Calculations on Cs₂NaKSe₂ (P4mm) with SevenNet-l3i5 (machine-learned potential) yield a volume of 41.3 Å³/atom.

With DFT-LDA, we obtain for NbPd2Al (P4/mmm) a density of states within about 0.2 eV of the Fermi level of 0.579 states/eV per atom and a mean Fermi velocity of 4.823 10⁵ m/s.

With PET-OMat-S (machine-learned potential), we obtain for Hf₂ScB₆ (P6/mmm) an elastic constant C44 of 237.9 GPa, a Poisson's ratio (Hill average) of 0.109, a longitudinal speed of sound in a polycrystal of 7.843 km/s, a transverse speed of sound in a polycrystal of 5.196 km/s and an elastic Debye temperature of 786.5 K.

Calculations on Ti₂CAs (P6₃/mmc) with SevenNet-l3i5 (machine-learned potential) (remark: doubtful: it relaxed to a cell whose proportions differ from the given one's by over 8%; without LO-TO splitting) yield a highest zone-center phonon of 566 cm-1.

With rSCAN, we obtain for PbCa₃F₈ (Pm3̄m) an electron effective mass of 1.10 m_e.

With HISS, we obtain for ZnScAsO (R3̄m) a theoretical smallest direct gap of 1.384 eV.

Calculations on In₂B₂PSbAs₂ (Pm) with AM05 yield a volume of 20.5 Å³/atom.

With GGA-PBEsol, we obtain for AuFeF₆ (R3̄) (remark: doubtful: two programs disagree under PBEsol) a volume of 14.7 Å³/atom.

Calculations on ZnCd₃S₃Te (P3m1) (ε_biax = -3% in the (0001) plane) with PET-OMat-S (machine-learned potential) (remark: without LO-TO splitting) yield a highest zone-center phonon of 310 cm-1.

Calculations on SrAgSi (P63/mmc) (on the lattice of SrCuSi) with GGA-PBEsol yield a theoretical band gap of 0.00 eV.

In the lab, NbAlSr2O6 (Fm-3m) shows a = 7.786 Å (experimental cell edge). Calculations on double perovskite NbAlSr₂O₆ with HSE yield a density of 5.533 g/cm³, a mean distance to the nearest neighbour of 2.087 Å, a lattice constant a of 7.772 Å and a mean distance from the Nb site to its 6 nearest neighbours of 1.971 Å.

Calculations on GaTaP (P4/nmm) (lattice fixed to that of TaSiP) with r²SCAN (remark: without LO-TO splitting) yield a highest zone-center phonon of 359 cm-1.

With r²SCAN, we obtain for Ga₂In₃AsP₄ (Imm2) a density of 4.732 g/cm³, a mean distance to the nearest neighbour of 2.479 Å, a lattice constant a of 4.065 Å, a lattice constant b of 4.065 Å, a lattice constant c of 29.00 Å and a mean distance from the P site to its 4 nearest neighbours of 2.475 Å.

Calculations on Zn₂Mg₂S₃Se (Pm) (-0.8% [010] uniaxial strain) with GGA-PBEsol yield a lowest optical phonon at the zone centre (negative if imaginary) of 62.00 cm⁻¹, a mean electronic relative permittivity of 5.256 and a long-wavelength refractive index (mean over directions) of 2.293.

Calculations on CrVZr₂ (R3̄m) (lattice fixed to that of Zr₂VMo) with HISS yield a theoretical band gap of 0.00 eV.

With r²SCAN+D3(BJ), we obtain for Ga₂Ru₄Sc₃Hf₃ (I4/mmm) a volume of 16.9 Å³/atom.

Calculations on W₄Nb₂TaTi (C2/m) with GGA-PBEsol (remark: without LO-TO splitting) yield a highest zone-center phonon of 285 cm-1.

With WC, we obtain for RuV₂Ti (F4̄3m) (at 9 gigapascals) a density of states within about 0.2 eV of the Fermi level of 1.095 states/eV per atom and a mean Fermi velocity of 3.949 10⁵ m/s.

With HSE, we obtain for ScSbO4 (Cmmm) (on the lattice of ScBiO4) a theoretical band gap of 2.58 eV.

With GGA-PBEsol, we obtain for YSc2GaN4 (R3m) a formation energy of -1.50 eV/atom.

In experiments on Pd2V (Immm), the volume is 14.18 Å³/atom (diffraction). With HSE, we obtain for Pd₂V (Immm) a volume of 14.0 Å³/atom.

Calculations on ZnAuY₂Si₂ (P6̄m2) with r²SCAN yield a lowest optical phonon at the zone centre (negative if imaginary) of 74.82 cm⁻¹.

With HSE, we obtain for AlGa₂B₂N₅ (Imm2) a theoretical band gap of 4.20 eV.

With r²SCAN, we obtain for TaSe4 (P4/mcc) a volume of 22.9 Å³/atom.